Q: What does vdW-DF3-opt2 give for huntite-type gadolinium iron borate?
A: The mean atomic volume is 10.1 Å^3/atom.
In experiments on it, the volume is 9.87 Å³/atom (297 K, diffraction).

Task: estimate the hybrid DFT (HSE06) result for alpha-indium(I) chloride (on the r2SCAN+rVV10 structure).
Answer: calculated band gap 2.61 eV